Simulation summary

r2SCAN meta-GGA run on BAl2N3 in No. 9 finished: cell parameter a = 5.031 Å, lattice constant b = 8.808 Å, c-axis lattice parameter = 5.006 Å, crystallographic density D_x = 3.366 g/cc, nearest-neighbor distance averaged over all atoms = 1.689 Å, lattice angle β of the conventional cell = 108.2 °
PET-OMAD-S+D3(BJ) (machine-learned potential) run on hydrogen in No. 205, pressure: 3 GPa finished: lowest zone-center optical phonon frequency (negative if imaginary) = -405.1 cm^-1
SevenNet-l3i5 (machine-learned potential) run on MgLaCu2Ge2 in P-3m1 finished: elastic stiffness constant C44 = 30.41 GPa, Poisson's ratio (Voigt–Reuss–Hill average) = 0.337, polycrystalline longitudinal sound velocity = 4.281 km s⁻¹, transverse elastic wave velocity in the polycrystal = 2.123 km s⁻¹, elastic Debye temperature θ_D = 268.1 K
r2SCAN meta-GGA run on Cd2OTe in No. 122, biaxially strained by +3% in the (001) plane, cell otherwise fixed finished: lowest zone-center optical phonon frequency (negative if imaginary) = 47.98 cm^-1
DFT (PBEsol) run on K3NbSe4 in No. 217 finished: lowest zone-center optical phonon frequency (negative if imaginary) = 57.11 cm^-1, average high-frequency dielectric constant = 4.789, long-wavelength index of refraction (isotropic average) = 2.188, extraordinary minus ordinary refractive index = 0.000
PET-OMAD-S (machine-learned potential) run on LaSc2AlN4 in No. 160 finished: bulk elastic modulus = 175 GPa
HSE06+BSE run on fergusonite lanthanum niobate (remark: doubtful) finished: binding energy E_bind of the lowest momentum-direct exciton = 0.844 eV, first bright exciton energy E_X = 4.840 eV, RI at 589 nm (incl. excitons) = 2.227 [experiment: refractive index 2.105 (at 589 nm, middle principal value)]
DFT (PBEsol) run on CaZnP in C2/m finished: bulk elastic modulus = 63 GPa
MACE-MPA-0 (machine-learned potential) run on L21 HfCo2Sn finished: atomic volume = 14.9 Å3/atom [experiment: volume 15.03 Å³/atom (diffraction)]
r2SCAN meta-GGA run on InAlGaAs2P in Cm finished: hole eff. mass (directional harmonic avg.) = 0.197 m_e, InAl2As2P–InGa2As2P mixing energy (P3m1 endmembers as reference) = 1.926 meV atom⁻¹
r2SCAN meta-GGA run on In2GaAlSb3As in P1, +1% biaxial strain in the (001) plane finished: lowest zone-center optical phonon frequency (negative if imaginary) = 52.88 cm^-1
SCAN run on W2IrCu in No. 139 finished: DOS near E_F (about ±0.2 eV) = 1.002 states/eV per atom, ⟨v_F⟩ = 3.273 10⁵ m/s
PBEsol+D3 run on SrZn2O3 in Immm finished: atomic volume = 12.0 Å3/atom
vdW-DF run on TiNi2Al3 in No. 123 finished: DOS near E_F (about ±0.2 eV) = 0.588 states/eV per atom
HSE06 hybrid DFT run on V3Ru in Immm, on the lattice of Nb3Ru finished: lowest zone-center optical phonon frequency (negative if imaginary) = 80.12 cm^-1
N12-SX run on BiSeO in I4/mmm, at 4 GPa finished: computed energy band gap = 1.18 eV
PET-OMat-S (machine-learned potential) run on Y4NiCu3 in No. 123 finished: formation energy = -0.28 eV per atom
SOGGA11 run on SnGeTiO6 in No. 149 finished: elastic stiffness constant C33 = 258.4 GPa, elastic stiffness constant C44 = 94.93 GPa, Poisson's ratio (Voigt–Reuss–Hill average) = 0.273, polycrystalline longitudinal sound velocity = 7.339 km s⁻¹, transverse elastic wave velocity in the polycrystal = 4.103 km s⁻¹, elastic Debye temperature θ_D = 616.6 K
r2SCAN meta-GGA run on MgNi2B2 in No. 139 finished: crystallographic density D_x = 5.543 g/cc, nearest-neighbor distance averaged over all atoms = 2.063 Å, cell parameter a = 3.421 Å, c-axis lattice parameter = 8.361 Å, mean bond length between the Ni site and its 4 nearest neighbours = 2.090 Å
PET-OMat-S (machine-learned potential) run on Mg2Zn4Se5Te in No. 156 finished: bulk elastic modulus = 48 GPa
GFN1-xTB (tight binding) run on 2H-silicon carbide, +3.6% shear, axes [11-20] and [1-100] finished: lowest zone-center optical phonon frequency (negative if imaginary) = 232.4 cm^-1
DFT (PBEsol) run on ZrTiZn2Si4 in No. 99 finished: lowest zone-center optical phonon frequency (negative if imaginary) = 118.6 cm^-1, phonon-limited basal-plane resistivity at 300 K = 33.62 μΩ·cm, ρ_c (phonon-limited, 300 K) = 80.77 μΩ·cm, electron-phonon interaction constant lambda = 0.295, electronic mean free path at T = 300 K = 6.876 nm
r2SCAN meta-GGA run on Li4RaSb2 in No. 166, (0001) plane strained biaxially by +0.5% finished: lowest zone-center optical phonon frequency (negative if imaginary) = 60.05 cm^-1
HSE06 hybrid DFT run on GaAlS2Se in No. 8 finished: atomic volume = 23.4 Å3/atom
PET-OMat-S (machine-learned potential) run on Y4InAl in P-6m2 (remark: without LO-TO splitting) finished: top zone-centre optical mode = 223 cm^-1
DFT (PBEsol) run on ZrRuNiSi2 in No. 119 finished: bulk elastic modulus = 198 GPa
vdW-DF3-opt2 run on Ag2CaSrCl6 in No. 146 (remark: doubtful) finished: hole eff. mass (directional harmonic avg.) = 1.568 m_e
rMS-RPBEl run on diplatinum silicide in No. 139 finished: DOS near E_F (about ±0.2 eV) = 0.248 states/eV per atom, ⟨v_F⟩ = 10.46 10⁵ m/s, direction-averaged Drude plasma frequency = 7.284 eV, Drude ħω_p (ab-plane component) = 6.035 eV, bare c-axis plasma frequency ω_p,c = 9.292 eV, direction-averaged ρλ = 10.79 10⁻¹⁶ Ω m²
r2SCAN meta-GGA run on BaPdCdGa in No. 160, under uniaxial strain of +1% in the [0001] direction finished: cell parameter a = 4.539 Å, c-axis lattice parameter = 17.91 Å, crystallographic density D_x = 6.640 g/cc, nearest-neighbor distance averaged over all atoms = 2.881 Å, smallest first-neighbour distance of cadmium = 2.820 Å, maximum distance from Cd to its first-shell neighbors = 2.827 Å
DFT (PBEsol) run on Y3CuPbS7 in No. 173 (remark: doubtful) finished: average high-frequency dielectric constant = 10.53, long-wavelength index of refraction (isotropic average) = 3.245
r2SCAN meta-GGA run on Mn2SnSe4 in No. 65 finished: formation energy = -0.71 eV per atom
HSE06+D3(BJ) run on Cr2S3Se in No. 156, pressure: 2 GPa finished: computed energy band gap = 0.58 eV